First-principles data

BrCsI2Pb perovskite [P4/mmm, no. 123] / PBE / harmonic mean of the directional hole effective masses 0.162 m_0
B4MoV [Pmmm, no. 47], point defect Nb_{V}, substitution level 1/4 / PBE / density of states within about 0.4 eV of the Fermi energy 0.448 states/eV per atom
3R-tungsten disulfide [R3m, no. 160], free-standing 2D crystal, 3L / r2SCAN+rVV10 (remark: doubtful) / EA 3.9 eV
PdRuSi4 [R-3m, no. 166], neutral point defect Si_{Pd}, 24-atom supercell, elemental reference states / PBEsol / ΔEf 1.5 eV
AsIn2N [R3m, no. 160], point defect C_{N}, (0001) biaxial strain ε∥ = -2% (ordered-cell indexing), 1 of 7 sublattice sites / r2SCAN / substitution energy E_sub 1.4 eV
Co (cobalt), thin (001)-oriented layer, ca. 12 Å thick / PW91 / density of states within about 0.2 eV of the Fermi energy 1.246 states/eV per atom / spin polarization near EF -75.83 % / highest spin moment of any atom 1.814 Bohr magnetons
galena (PbS) [Fm-3m], (001) surface, 5.9 Å film / LDA / EA 3.1 eV [measured: PbS (Fm-3m): electron affinity 4.6 eV (300 K)]
AlIn2P3 (10-10) surface [P-3m1, no. 164], 9.9 Å thick film / r2SCAN (remark: doubtful: it includes the strain energy of another functional's geometry) / surface energy 0.6 J m-2
MgSr (1 1 0) surface [Pm-3m, no. 221], 11.8 Å thick film / LDA (remark: doubtful: it includes the strain energy of another functional's geometry) / surface energy 0.6 J m-2
Mo5W [C2/m, no. 12] / SevenNet-0 (machine-learned potential) / ΔEf 0.0 eV atom⁻¹
CoNiSi4 (1 1 0) surface [I41/amd, no. 141], 5.7 Å thick film / r2SCAN (remark: doubtful: it includes the strain energy of another functional's geometry) / surface energy 1.8 J m-2
delafossite AgAlO2 [R-3m], (11-20) surface, 8.6 Å film / LDA / theoretical bandgap 1.4 eV [measured: bulk AgAlO2 (R-3m): optical gap 3.6 eV (powder, diffuse reflectance)]
Au3In2Bi [C2/m], (010) surface, 10.8 Å film / PBEsol+D3(BJ) / density of states within about 0.2 eV of the Fermi energy 0.356 states/eV per atom
CdO2Zn [Cmmm, no. 65] / PBEsol / V/N 14 Å³/atom
AlAs4GaIn2 [R3m, no. 160], point defect Si_{Ga}, substitution level 1/4 / PBEsol / substitution energy E_sub 1.2 eV
orthorhombic tin monosulfide [Pnma, no. 62] / MACE-MPA-0 (machine-learned potential) (remark: doubtful: it includes the strain energy of another functional's geometry) / ΔEf -0.4 eV atom⁻¹ [measured: formation enthalpy -100 kJ/mol (298 K)]
O8Si2SnZr [Cm, no. 8] / RPBE (remark: doubtful: it includes the strain energy of another functional's geometry) / alloy formation enthalpy from the Fmm2 parent compounds ZrSi3O8 and ZrSn3O8 -8.305 meV atom⁻¹
Cr2MoN4W [P2/m, no. 10] / PBEsol / ρ_calc 10.24 g cm⁻³ / average nearest-neighbor distance 2.055 angstrom / average distance between Mo and its 6 nearest neighbours 2.155 angstrom / average distance between W and its 6 nearest neighbours 2.148 angstrom
akimotoite (MgSiO3) [R-3] / PBE+D3 (remark: doubtful) / harmonic mean of the directional hole effective masses 2.264 m_0
ScInO3 [R32], neutral Sc vacancy, 40-atom cell / LDA / total spin moment ms of the cell 3 Bohr magnetons / highest spin moment of any atom 0.458 Bohr magnetons
S3TeZn4 [Amm2, no. 38] / optB88-vdW / V/N 23 Å³/atom
Fe2O3 (ferric oxide) [R-3c, no. 167], (0001)-oriented surface, 6.6 Å thick film / r2SCAN+rVV10 / magnetic moment per atom 1.3 μB/atom
GaSe (gallium selenide) [P-6m2, no. 187], free-standing 2D crystal, number of layers: 1 / PBE+D3(BJ) / E_vac − E_VBM 5.8 eV [measured: GaSe (P-6m2): ionisation energy 5.4 eV (ultraviolet photoemission in ultrahigh vacuum)]
BaSrTi2O6 (BST50) [Fm-3m, no. 225] / SevenNet-l3i5+D3(BJ) (machine-learned potential) (remark: doubtful: the cell and its end members may not have kept one structure) / alloy formation enthalpy from the I4/mcm parent compounds SrTiO3 and BaTiO3 7.623 meV atom⁻¹
In3AlP4 [P3m1], (11-20) surface, 4.1 Å film / RPBE / theoretical bandgap 2.1 eV [measured: In3AlP4 (alloy, P63mc): band gap 2.05 eV (nanostructure, 300 K, cathodoluminescence)]
Ni3Sn2Sb2 [C2/m], (001) surface, 5.1 Å film / PBE / theoretical bandgap 0.0 eV
AlGaIn2N4 [I-4, no. 82], neutral point defect N_{i}, 32 atoms/cell / PBE / total spin moment ms of the cell 1.074 Bohr magnetons / highest spin moment of any atom 0.226 Bohr magnetons
Ta [Im-3m], (110) surface, 20.9 Å film / LDA / density of states within about 0.2 eV of the Fermi energy 1.304 states/eV per atom
B1 magnesium oxide, neutral point defect Va_{Mg}, supercell of 32 atoms, under magnesium-rich conditions / PET-OMat-S+D3(BJ) (machine-learned potential) / ΔEf 8.9 eV
H2SSn2 [C2/m, no. 12], point defect P_{S}, substitution level 1/6 / rev-vdW-DF2 / lattice parameter a 8.718 angstrom / lattice parameter b 7.591 angstrom / cell parameter along the c axis 5.548 angstrom / average distance from the impurity site to the 14 nearest atoms 3.098 angstrom / change in average atomic volume -2.873 %
CGeSi4 [Pm, no. 6] / GFN1-xTB (tight binding) / theoretical bandgap 0.0 eV
HTaV (0 1 0) surface [Cm, no. 8], 4.8 Å thick film / PBEsol / density of states within about 0.2 eV of the Fermi energy 1.053 states/eV per atom